Simulation summary

DFT-PBE predicts that fcc aluminum has a bulk modulus of 86 GPa. As measured, it has a bulk modulus of 72.2 GPa (fcc, 298 K).

PBE+U gives Co3Fe3O8 (space group R-3m) an energy of formation of -1.6 eV per atom.

SCAN gives HfCsF3 (space group Pm-3m) (remark: doubtful: it includes the strain energy of another functional's geometry) an energy of formation of -2.6 eV per atom.

LDA+U gives VTiW2O8 (space group Immm) (under biaxial strain of -1.2% in the (001) plane) (remark: not the ground state) a density of states within about 0.4 eV of the Fermi level of 0.257 states/eV per atom, a spin polarisation near the Fermi level of 0.77 % and a largest spin moment on one atom of 1.886 μB.

HSEsol predicts that Ti2VHfO8 (space group Cmm2) has a largest spin moment on one atom of 0.972 μB.

DFT (LDA) gives HgCd4Te5 (space group Imm2) an energy of formation of -0.3 eV per atom.

DFT-r2SCAN gives Sr2SbTaO6 (space group P4/mmm) (at 8 GPa) (remark: doubtful: the k-mesh, or the interpolation on it, may be too coarse) a density of states within about 0.2 eV of the Fermi level of 0.238 states/eV per atom.

MACE-MPA-0 (machine-learned potential) gives Sn4Pt (space group Ccce) an energy of formation of -0.3 eV per atom.

GFN1-xTB (tight binding) gives NiCo3Si4 (space group P2_1) (under biaxial strain of +1.5% in the (100) plane) an energy relative to the unstrained cell of 4.026 meV/atom and a mean in-plane stress, positive in tension of 3.177 GPa.

DFT-PBEsol predicts that NbP (space group I41md) has an elastic constant C44 of 111.6 GPa, a Poisson's ratio (Hill average) of 0.261, a longitudinal speed of sound in a polycrystal of 7.344 km/s, a transverse speed of sound in a polycrystal of 4.174 km/s and an elastic Debye temperature of 553.6 K. Experiment gives it a C44 of 109 GPa (tetragonal non-centrosymmetric, single crystal, 77 K, ultrasound pulse-echo).

EAM (force field) gives Al2AgCo2 (space group R-3m) (remark: doubtful: it relaxed to a cell whose proportions differ from the given one's by over 8%) a volume of 15 Å³ per atom.

SevenNet-l3i5 (machine-learned potential) predicts that TiMo2AlCo8 (space group P3m1) has a shear modulus (Hill average) of 65.41 GPa, a Young's modulus (Hill average) of 178.4 GPa, an elastic constant C11 of 347.2 GPa, an elastic constant C12 of 171.7 GPa, an elastic constant C13 of 157.5 GPa and an elastic constant C33 of 302.9 GPa.